Simulation summary

1. Zn3HfS5 in Pmma: r²SCAN+rVV10 theoretical density 4.91 g/cc, formation energy with respect to competing phases 30 meV per atom, cohesive energy 4.23 eV per atom
2. Mg2Al4ZrSiN8 in Pm: r2SCAN shear modulus 107 GPa, modulus of elasticity in tension 271 GPa
3. GeIrO3 in P-1, triclinic: r2SCAN theoretical density 10.09 g/cc, formation energy with respect to competing phases 129 meV per atom, cohesive energy 5.15 eV per atom, density of states at the Fermi level 0.25 per eV per atom
4. AuCs in I4_1md, tetragonal: r2SCAN computed band-gap energy 2.68 eV [measured: AuCs (Pm-3m): optical gap = 2.6 eV (optical absorption)]
5. MnHf8B18 in R-3m, rhombohedral: r2SCAN magnetic moment 0.14 μ_B/atom
6. GaMn3Ti2 in P6_3/mmc, hexagonal: r2SCAN average volume per atom 14.6 Å³/atom
7. ScBiTe3 in R-3m, rhombohedral: r²SCAN+rVV10 average volume per atom 32.8 Å³/atom
8. Li4Hg2O3 in C2/m: r2SCAN bulk modulus B_0 42 GPa
9. (011)-oriented Ge surface in P2_1, monoclinic: r2SCAN surface energy 0.87 J m-2 [measured: Ge (Fd-3m): surface energy = 1.06 J/m² ({111} implied)]
10. Al2Cu2O5 in P-1, triclinic: r2SCAN formation energy from the elements -2.15 eV per atom
11. BaNa6I8 in Fm-3m, cubic: diffusion Monte Carlo on cohesion (with LDA's fixed nodes) DMC atomization energy per atom 2.93 eV per atom
12. Tc2Nb2Cu3O12 in Pn-3, cubic: r²SCAN+U formation energy from the elements -1.93 eV per atom
13. ScFe3O6 in Ia-3, cubic: r²SCAN+U largest site-resolved magnetic moment 3.96 Bohr magnetons, J_s 0.00 T, energy of the lowest non-ferromagnetic order relative to the ferromagnetic state -101 meV per magnetic atom
14. ordered NaBa2I0.25Br0.75O6 in Pm-3m, cubic: r2SCAN shear modulus 55 GPa, modulus of elasticity in tension 136 GPa
15. CaF2 in Fm-3m, (331) surface: r2SCAN surface energy 0.65 J m-2 [measured: CaF2 (Fm-3m): surface energy = 0.45 J/m² (experimental)]
16. gamma-GaSe: the RPA on a reaction (on r²SCAN's orbitals) −ΔE_RPA for O2 uptake 6.35 eV per molecule
17. CrMnBaO6 in P1, triclinic: r²SCAN+U formation energy from the elements -2.21 eV per atom
18. Nb2SeS2 in C2/c, monoclinic: r²SCAN+rVV10 magnetic moment 0.00 μ_B/atom
19. TiY2N2 in Cmm2, orthorhombic: r2SCAN magnetic moment 0.00 μ_B/atom
20. Tl2SiF6 in Fm-3m, cubic: r²SCAN+rVV10 bulk modulus B_0 27 GPa
21. Co12Ca2P7 in P-6, hexagonal: r2SCAN shear modulus 110 GPa, modulus of elasticity in tension 275 GPa
22. SnRh3 in Pm-3m, cubic: r2SCAN magnetic moment 0.00 μ_B/atom
23. Cu2CoGeAs3 in P-1, triclinic: r²SCAN+rVV10 formation energy from the elements -0.08 eV per atom
24. Rh2GeS5 in P-1, triclinic: r²SCAN+rVV10 theoretical density 5.07 g/cc, formation energy with respect to competing phases 80 meV per atom, cohesive energy 4.36 eV per atom